Computed values

FeTlO3 in R-3 by r²SCAN (remark: not the ground state) → net moment 0.57 μB/atom
inverse Heusler GaCoMn2 in F-43m, cubic by N12 (remark: doubtful) → net moment 0.51 μB/atom; vs experiment: net moment = 0.512 μB/atom (at 2 K, by magnetometry, on a single crystal)
Al2CoRu2 in I4/mmm, tetragonal, (001) facet, slab thickness = 14.0 Å by GGA-PBEsol → net moment 0.53 μB/atom
NiF3 in R-3, rhombohedral, (11-20) facet, slab thickness = 9.6 Å by GGA-PBEsol → net moment 0.25 μB/atom
TiCsTeSe in Cc, monoclinic by r²SCAN → net moment 0.25 μB/atom
NiCo2AgF8, (010)-oriented slab, roughly 10 angstroms thick, using the ordered phase's crystallographic axes, outermost fluorine atoms replaced by hydrogen by r²SCAN → net moment 0.62 μB/atom
VOF in P4_12_12, tetragonal, (001) facet, slab thickness = 6.1 Å by GGA-PBEsol → net moment 0.67 μB/atom
Ga5NiIr6, (001)-oriented slab, ≈13-Å-thick layer, film plane {110} in the underlying cubic frame, outermost Ga exchanged for Cd by r²SCAN → net moment 0.16 μB/atom
SnTiZr in I4/mmm, tetragonal, (100) facet, slab thickness = 7.9 Å by r²SCAN → net moment 0.53 μB/atom
PrBa2SbO6 in R-3, rhombohedral by SCAN+rVV10 → net moment 0.20 μB/atom
Pd5V in Cmmm, orthorhombic, (010) facet, slab thickness = 11.4 Å by HISS → net moment 0.25 μB/atom
CoFeSrSi2 in I-4m2, tetragonal, (100) facet, slab thickness = 9.9 Å by GGA-PBEsol → net moment 0.16 μB/atom